BaFe2PbO6 in P4/mmm, -1.6% biaxial strain in the (001) plane | DFT-r2SCAN | N(E) within ~0.2 eV of EF: 0.182 states/eV per atom | spin polarisation in the vicinity of the Fermi level: 17.60 % | highest spin magnetic moment among all atomic sites: 3.289 μB
2H-MoTe2 in P63/mmc, at 1 GPa | GW (G0W0 from PBE) | computed lowest direct band-gap energy E_dir: 1.311 eV; vs observed: MoTe2 (P63/mmc): smallest direct gap = 1.06 eV (roughly, as the A exciton's energy, at an unstated temperature, by spectroscopic ellipsometry, on exfoliated multilayer flakes)
ZnGeN2 in R3m | PBE+D3 | c44: 66.18 GPa
HgMgSeTe in R3m, +4.5% shear strain between [11-20] and [0001] | PBE0@PBE | computed band-gap energy: 1.64 eV
ZrGe2SiO8 in Cmm2 | DFT-PBE (remark: doubtful: it includes the strain energy of another functional's geometry) | ΔEf: -2.19 eV per atom
CsCl-type NiAl, uniaxial strain ε = +2.4% along [001] | MACE-MPA-0 (machine-learned potential) | lowest zone-centre optic mode frequency (negative when imaginary): 270.6 cm^-1
BaSrHfSnO6 in Pmmm | PBEsol+U | average electron effective mass: 0.34 m_e
HgSn2ZnSe4 in P4/nmm | vdW-DF-cx | computed band-gap energy: 0.00 eV
L21 ZnCo2Ge, at the lattice parameters of FeCo2Ge | vdW-DF-cx | N(E) within ~0.2 eV of EF: 0.661 states/eV per atom | average electron speed at the Fermi level: 2.609 10⁵ m/s | highest spin magnetic moment among all atomic sites: 0.043 μB
CdHg2S3 in C222 | Stillinger-Weber (force field) | Hill shear modulus: 29.46 GPa | Young's modulus (Voigt–Reuss–Hill average): 76.92 GPa
GaAlO3 in R-3 | DFT-PBE | volume per atom: 9.4 Å^3/atom
InAl3Sb4 in Amm2, on the lattice of GaAl3Sb4 | DFT-PBEsol | mean nearest-neighbour distance: 2.645 Å | mean distance d_avg of the 4 nearest atoms from the In site: 2.743 Å
ordered CrSe0.5Te0.5 in P4mm, under uniaxial strain of +2.4% in the [100] direction, other dimensions fixed | DFT (LDA) | computed band-gap energy: 0.00 eV
AsFeO3 in R3m | DFT-PBE | volume per atom: 13.4 Å^3/atom
CaCuP in P63/mmc | DFT (LDA) | N(E) within ~0.2 eV of EF: 0.161 states/eV per atom
KLiTa2O6 in R3 | DFT-PBE | computed lowest direct band-gap energy E_dir: 2.882 eV